{"formula": "hexagonal intermetallic MoAl5", "sg": "P6322, no. 182", "experiment": "volume 15.43 Å³/atom (diffraction)", "xc": "MACE-MPA-0 (machine-learned potential)", "cell volume per atom [Å^3/atom]": 15}
{"formula": "zinc-blende gallium(III) nitride", "sg": "F-43m, no. 216", "experiment": "GaN (P63mc): volume 11.52 Å³/atom (diffraction)", "xc": "AM05", "cell volume per atom [Å^3/atom]": 12}
{"formula": "monoclinic iridium platinum silicide IrPt3Si4", "sg": "Pm, no. 6", "case": "-2.25% biaxial strain parallel to (001)", "xc": "GGA-PBE", "cell volume per atom [Å^3/atom]": 15}
{"formula": "trigonal Zn3S2Se", "sg": "P3m1, no. 156", "case": "+3% biaxial strain parallel to (0001)", "xc": "optB88-vdW", "cell volume per atom [Å^3/atom]": 22}
{"formula": "trigonal Cd6SSe5", "sg": "P3m1, no. 156", "xc": "r²SCAN", "cell volume per atom [Å^3/atom]": 28}
{"formula": "monoclinic intermetallic MnFe2", "sg": "C2/m, no. 12", "case": "-1.5% strain applied along the [100] axis", "xc": "GGA-PBEsol", "remark": "doubtful", "cell volume per atom [Å^3/atom]": 10}
{"formula": "paraelectric LN", "sg": "R-3c, no. 167", "experiment": "volume 10.29 Å³/atom (diffraction)", "xc": "LDA", "cell volume per atom [Å^3/atom]": 10}
{"formula": "trigonal LiAgB2C2", "sg": "P-3m1, no. 164", "xc": "PET-OMat-S (machine-learned potential)", "cell volume per atom [Å^3/atom]": 9}
{"formula": "rhombohedral CrGeSeTe", "sg": "R3m, no. 160", "xc": "GGA-PBEsol", "cell volume per atom [Å^3/atom]": 22}
{"formula": "cubic barium titanium ruthenium oxide Ba2TiRuO6", "sg": "Fm-3m, no. 225", "case": "I4/m symmetry prior to optimization", "xc": "GGA-PBE", "cell volume per atom [Å^3/atom]": 13}
{"formula": "Au4PbSnP4", "sg": "Amm2", "case": "-2.25% biaxial strain in the (001) plane", "xc": "MACE-MPA-0 (machine-learned potential)", "cell volume per atom [Å^3/atom]": 21}
{"formula": "trigonal Bi3Te2Se", "sg": "P3m1, no. 156", "case": "-1.6% biaxial strain parallel to (0001)", "xc": "GFN1-xTB (tight binding)", "cell volume per atom [Å^3/atom]": 29}